Simulation summary

When Hf2TaWS8 (P3m1, no. 156) is calculated with r2SCAN+rVV10, the density of states within about 0.4 eV of the Fermi level is 0.296 states/eV per atom, the shear modulus (Hill average) is 31.43 GPa, the Young's modulus (Hill average) is 76.01 GPa, the elastic constant C11 is 163.1 GPa, the elastic constant C12 is 32.79 GPa and the elastic constant C13 is 10.26 GPa.

When PdPt2Al4 (C2/m, no. 12) is calculated with PBEsol, the mean distance from the Pd site to its 6 nearest neighbours is 2.569 Å.

We ran r2SCAN on CuAlTe2 (I-42d) (-2.25% uniaxial strain along [001], other dimensions held) and found that its mean electron effective mass is 0.43 electron masses.

When Rh2Ni12CuAg (Cmmm, no. 65) is calculated with r2SCAN, the density is 9.735 g/cm³, the mean distance to the nearest neighbour is 2.454 Å, the lattice constant a is 7.039 Å, the lattice constant b is 10.21 Å, the lattice constant c is 5.132 Å and the mean distance from the Rh site to its 12 nearest neighbours is 2.557 Å.

We ran r2SCAN on Cu5Fe (Cmmm, no. 65) and found that its volume is 11.7 Å³ per atom.

We ran PET-OMat-S (machine-learned potential) on Ru7Ag (Fmm2) (remark: without LO-TO splitting) and found that its highest zone-center phonon frequency is 255 cm⁻¹.

We ran rVV10 on C22H16N2 (P21/c, no. 14) and found that its volume is 9.8 Å³ per atom. Experimentally, it has a volume of 10.29 Å³/atom (120 K, diffraction).

When SnGeSi4N8 (Pm, no. 6) (-1% axial strain in the [100] direction) is calculated with PBEsol, the energy relative to the unstrained cell is 0.726 meV/atom and the uniaxial stress, positive in tension is -1.851 GPa.

We ran HSE06 on MgCd2Zn3S6 (P3m1, no. 156) (P3m1 configuration, 7% heteroatomic pairs) and found that its formation energy is -0.96 eV per atom.

We ran HSE06 on NaLaZr2O6 (R3, no. 146) and found that its mean electron effective mass is 1.69 electron masses.

We ran PBEsol on MnRu5Ga4 (P4/mmm) and found that its density is 10.54 g/cm³, its mean distance to the nearest neighbour is 2.568 Å, its lattice constant a is 2.981 Å, its lattice constant c is 14.88 Å and its mean distance from the Ru site to its first shell of neighbours is 2.668 Å.

When La2Co2CSi2 (C2/m, no. 12) is calculated with PET-OMat-S (machine-learned potential), the lowest optical phonon at the zone centre (negative if imaginary) is 99.05 cm⁻¹.

We ran rev-vdW-DF2 on AuCoCl3 (Cmc21, no. 36) and found that its formation energy is -0.37 eV per atom.

We ran PBEsol on WNi4Al (F-43m, no. 216) and found that its density is 10.50 g/cm³, its mean distance to the nearest neighbour is 2.448 Å, its lattice constant a is 6.556 Å and its mean distance from the Ni site to its 6 nearest neighbours is 2.318 Å.

We ran MACE-MPA-0 (machine-learned potential) on chalcopyrite CuAlS2 ((110) plane strained biaxially by +1%) and found that its volume is 19.0 Å³ per atom. Experiment gives unstrained CuAlS2 (I-42d) a volume of 18.57 Å³/atom (diffraction).

When WMoTe4 (Amm2, no. 38) is calculated with LDA (remark: doubtful: it includes the strain energy of another functional's geometry), the formation energy is -0.18 eV per atom.